Compound & Symmetry & System & Functional & Remark & Result & experiment \\
\hline
TiNb₂TaC₄ & P2/m, monoclinic & - & rSCAN & - & average DOS within approximately ±0.2 eV of the Fermi level 0.325 states/eV per atom & - \\
Fe₃Ge & Fm3̄m, cubic & +1% [111] uniaxial strain & DFT (PBEsol) & - & magnetic moment 1.29 μB/atom & unstrained Fe3Ge (Fm-3m): saturation moment per atom 1.323 μB (saturation magnetisation) \\
HfFe2O & Cmmm & spins up-up-down & DFT (PBEsol) & - & largest local magnetic moment (spin contribution) 2.521 Bohr magnetons; total energy with respect to the ferromagnetically initialised state 8.709 meV per Fe atom; average DOS within approximately ±0.4 eV of the Fermi level 0.682 states/eV per atom; spin polarization near the Fermi level -10.66 % & - \\
CsCuAs & C2/m, monoclinic & ε_biax = -1% in the (100) plane & DFT (r2SCAN) & doubtful: the k-mesh, or the interpolation on it, may be too coarse & mean NN distance 2.717 angstrom; shortest Cu–X distance (X in the first shell) 2.309 angstrom; maximum distance from Cu to its first-shell neighbors 2.499 angstrom & - \\
MgAl₁₀O₁₆ & R3m, rhombohedral & +0.8% [11̄00] uniaxial strain & PBE0 & - & calculated electronic band gap 7.31 eV & - \\
Cu₂GaAlSe₄ & Aem2, orthorhombic & lattice fixed to that of Cu₂InAlSe₄ & hybrid DFT (HSE06) & - & calculated electronic band gap 0.64 eV & unstrained CuAl0.5Ga0.5Se2 (alloy): band gap 2.21 eV (single crystal, 10 K, from A exciton series, wavelength-modulated reflectivity) \\
CsUO₃Br & P2₁/m, monoclinic & ε = +3% along [010], all other strain components zero & DFT (r2SCAN) & - & mean NN distance 2.295 angstrom; shortest Br–X distance (X in the first shell) 3.085 angstrom; maximum distance from Br to its first-shell neighbors 3.170 angstrom & - \\
Ga₅Al₃N₄As₄ & R3m, rhombohedral & - & DFT (r2SCAN) & - & mass per unit volume 4.933 g/cc; mean NN distance 2.114 angstrom; a-axis lattice constant 3.584 angstrom; c 71.28 angstrom; mean As-site bond distance (CN = 4) 2.349 angstrom & - \\
TiSi & Cmmm & - & MS2 & - & average DOS within approximately ±0.2 eV of the Fermi level 0.515 states/eV per atom; avg. Fermi velocity vF 4.535 10⁵ m/s & - \\
Pd₄AgAu₂ & C2, monoclinic & Imm2 ordering & PET-OMat-S (machine-learned potential) & - & volume per atom 16.3 Å3/atom & - \\
MnCu14Ge & P4/mmm & - & mTASK & - & magnetic moment 0.29 μB/atom & - \\
Cs₂TiCl₂Br₄ & I4/mmm, tetragonal & - & DFT (PBEsol) & doubtful & directionally averaged hole effective mass (harmonic mean) 1.075 m0 & - \\
CrSi & P213 & -1.5% uniaxial strain along [110] & BEEF-vdW & - & average DOS within approximately ±0.2 eV of the Fermi level 1.084 states/eV per atom; elastic strain energy 2.857 meV atom⁻¹; uniaxial stress (tension positive) -4.953 GPa & - \\
Hf₅ZrC₂ & C2, monoclinic & - & SevenNet-0 (machine-learned potential) & - & lowest Γ-point phonon frequency excluding acoustic modes (imaginary reported as negative) 51.81 cm-1 & - \\
YAg & Cmcm, orthorhombic & - & r2SCAN+SOC & - & volume per atom 24.6 Å3/atom & YAg (Pm-3m): volume 23.70 Å³/atom (diffraction) \\
ScHfCoNi & F-43m & - & hybrid DFT (HSE06) & - & calculated electronic band gap 0.00 eV & - \\